{"compound": "ordered CuIn0.5Al0.5O2", "space_group": "P-3m1", "system": "neutral Al-on-In antisite, supercell size: 32 atoms, reference: pure elements", "method": "revPBE+D3(BJ)", "remark": "doubtful: it includes the strain energy of another functional's geometry", "formation energy [eV]": -3.93}
{"compound": "fluorite-type LaH2", "space_group": "Fm-3m", "method": "r2SCAN+D4", "calculated band gap [eV]": 0.00, "experiment": "band gap 0 eV (a metal, no gap)"}
{"compound": "Sn3PbSe2S2", "space_group": "P4/mmm", "method": "vdW-DF2", "formation energy [eV per atom]": -0.64}
{"compound": "Bi3SbTe6", "space_group": "R3m", "system": "Sn substituting for Bi (site 3 of 3), 11.1% Sn", "method": "revPBE+D3(BJ)", "calculated widest gap near the Fermi level [eV]": 0.260, "calculated gap between filled and empty levels [eV]": 0.000}
{"compound": "Pt-Ga compound PtGa", "space_group": "P213", "system": "(001)-oriented surface, 5.0 Å thick film", "method": "vdW-DF", "remark": "doubtful", "density of states within about 0.2 eV of the Fermi level [states/eV per atom]": 0.485}
{"compound": "Ge2N2O", "space_group": "Cmc21", "method": "PBE0@PBE", "calculated band gap [eV]": 5.07}
{"compound": "HfZr4C2N3", "space_group": "Cm", "method": "DFT-PBE", "lattice constant a [Å]": 5.677, "lattice constant b [Å]": 3.276, "lattice constant c [Å]": 13.51}
{"compound": "BeCo", "space_group": "Pm-3m", "method": "TPSS", "net magnetic moment [μB per atom]": 0.16}
{"compound": "Hf2TiSnO8", "space_group": "P2", "method": "MACE-MPA-0 (machine-learned potential)", "shear modulus (Hill average) [GPa]": 46.65, "Young's modulus (Hill average) [GPa]": 127.8, "highest zone-centre vibration of the computed cell [cm⁻¹]": 743.6, "energy of mixing from HfTiO4 and HfSnO4 in the P2/c structure [meV/atom]": 13.50, "Poisson's ratio (Hill average)": 0.370, "longitudinal speed of sound in a polycrystal [km/s]": 5.839}
{"compound": "ordered In0.25Ga0.125Al0.625N", "space_group": "P3m1", "system": "neutral N vacancy defect (site 8 of 8), supercell size: 48 atoms, reference: pure elements", "method": "DFT-PBE", "formation energy [eV]": 4.37}
{"compound": "ordered K0.5Na0.5Bi4O6I", "space_group": "Immm", "method": "SevenNet-0 (machine-learned potential)", "formation energy [eV per atom]": -1.09}
{"compound": "rh-In2O3", "system": "(0001)-oriented surface, 9.7 Å thick film", "method": "DFT (LDA)", "electron affinity [eV]": 5.60, "experiment": "In2O3 (Ia-3): electron affinity 4.5 eV"}
{"compound": "Ca2CuO3", "space_group": "Immm", "system": "(001) surface, 18.1 Å film", "method": "DFT-PBEsol", "mean distance to the nearest neighbour [Å]": 2.046, "distance between the film's outermost nuclei [Å]": 15.89, "shortest distance between two atoms [Å]": 1.890}
{"compound": "Cr", "space_group": "Im-3m", "system": "neutral H interstitial, 32-atom cell, from the pure elements", "method": "TPSS", "remark": "doubtful: it includes the strain energy of another functional's geometry", "formation energy [eV]": 0.71}
{"compound": "Li2O (lithium oxide)", "space_group": "Fm-3m", "system": "(110)-oriented surface, 14.7 Å thick film", "method": "PW91", "calculated band gap [eV]": 3.43, "experiment": "bulk Li2O (Fm-3m): optical gap 6.6 eV (optical absorption)"}
{"compound": "FeB-type ZrGe", "system": "(100)-oriented surface, 10.5 Å thick film", "method": "DFT-PBE", "remark": "doubtful: it includes the strain energy of another functional's geometry", "surface energy [J/m²]": 2.04}
{"compound": "CoNi2Si6", "space_group": "I4/mmm", "method": "DFT-r2SCAN", "density of states within about 0.2 eV of the Fermi level [states/eV per atom]": 0.126}
{"compound": "alpha-BaSnP2O8", "system": "Si-for-P substitution, 12.5% Si doping", "method": "DFT-PBE", "net spin moment of the cell [μB]": 0.997, "largest spin moment on one atom [μB]": 0.300}
{"compound": "zinc-blende GaN", "space_group": "F-43m", "method": "vdW-DF", "calculated smallest direct gap [eV]": 1.758, "experiment": "band gap 3.28 eV (zincblende)"}
{"compound": "ZrSnSi2O8", "space_group": "Cm", "method": "rigid-ion Morse (force field)", "elastic Debye temperature [K]": 298.3}
{"compound": "Ti2Nb2CN3", "space_group": "I4/mmm", "method": "PET-MAD-S 1.6 (machine-learned potential)", "shear modulus (Hill average) [GPa]": 133.7, "Young's modulus (Hill average) [GPa]": 343.2, "highest zone-centre vibration of the computed cell [cm⁻¹]": 604.3, "energy of mixing from TiNbN2 and TiNbC2 in the P4/mmm structure [meV/atom]": -27.82, "Poisson's ratio (Hill average)": 0.284, "longitudinal speed of sound in a polycrystal [km/s]": 8.121}
{"compound": "2H-TaS2", "space_group": "P63/mmc", "system": "neutral S vacancy, 24-atom cell", "method": "PBE+D3(BJ)", "remark": "doubtful", "density of states within about 0.4 eV of the Fermi level [states/eV per atom]": 0.494}
{"compound": "hcp Sc", "space_group": "P63/mmc", "system": "(0001)-oriented surface, 5.1 Å thick film", "method": "DFT-PBEsol", "work function [eV]": 3.41, "experiment": "Sc (P63/mmc): work function 3.5 eV"}
{"compound": "ordered In0.75Ga0.25As0.5Sb0.5", "space_group": "Pmm2", "method": "PET-MAD-S 1.6 (machine-learned potential)", "bulk modulus [GPa]": 50}